Compound & Space group & Case & Method & Remark & Result & experimental value \\
\hline
B3 AlP & - & +3% equibiaxial strain in (001) & GFN1-xTB (tight binding) & - & ΔE vs. the undeformed cell 11.13 meV/atom; average in-plane stress (tensile positive) 2.674 GPa & - \\
BN & Fmm2 & - & GW (G0W0 from PBE) & - & calculated band gap 4.96 eV & BN (hexagonal (h-BN), P63/mmc): band gap 5.8 eV (reflection) \\
Ag & Fm-3m & - & r2SCAN meta-GGA & - & density of electronic states g(E) within roughly 0.2 eV on either side of the Fermi level 0.257 states/eV per atom; avg. Fermi velocity vF 14.73 10⁵ m/s; VRH shear modulus G 29.55 GPa; VRH-averaged elastic modulus E 80.94 GPa; C11 124.2 GPa; C12 92.91 GPa & shear modulus 28 GPa (fcc), Young's modulus 76 GPa (fcc, annealed), C11 124 GPa (A1, single crystal, 298 K, adiabatic), C12 93.67 GPa (single crystal, 293 K, adiabatic) \\
diamond-cubic Ge & - & at a pressure of 3 GPa & MS2 & - & calculated band gap 0.58 eV & - \\
TiAgIrAl & F-43m & - & DFT (PBEsol) & without LO-TO splitting & highest optical phonon frequency at Γ 277 1/cm & - \\
B2 YZn & - & - & revPBE & - & atomic volume 23.2 Å3/atom & volume 22.56 Å³/atom (diffraction) \\
Hf2TiC3 & P-3m1 & - & r2SCAN meta-GGA & - & atomic volume 11.7 Å3/atom & - \\
zinc blende GaP & F-43m & - & GW (G0W0 from PBEsol) & - & calculated band gap 2.09 eV & band gap 2.27 eV (zincblende, 300 K, indirect) \\
fluorite-type BaCl2 & - & - & r2SCAN meta-GGA & - & atomic volume 32.9 Å3/atom & volume 32.95 Å³/atom (diffraction) \\
Cu3Sn & Pm-3m & - & AM05 & - & density of electronic states g(E) within roughly 0.2 eV on either side of the Fermi level 0.282 states/eV per atom; avg. Fermi velocity vF 10.87 10⁵ m/s & - \\
AlInN2 & R-3m & - & PET-OMat-S+D3(BJ) (machine-learned potential) & - & atomic volume 10.4 Å3/atom & - \\
MgZnO2 & R-3m & uniaxial [1-100] strain of +1.6% & DFT-LDA & - & atomic volume 9.3 Å3/atom & - \\
TiTaW2 & Cmm2 & - & r2SCAN meta-GGA & - & lowest zone-center optical phonon frequency (negative if imaginary) 71.60 1/cm & - \\
NaLiS & Imm2 & - & HSE06@PBE & - & calculated band gap 4.16 eV & - \\
cubic Na2S & - & -2% equibiaxial strain in (001) & PET-OMAD-S (machine-learned potential) & - & ΔE vs. the undeformed cell 3.428 meV/atom; average in-plane stress (tensile positive) -1.240 GPa & - \\
AgHF2 & R-3m & - & PET-OMAD-S (machine-learned potential) & - & incompressibility 49 GPa & - \\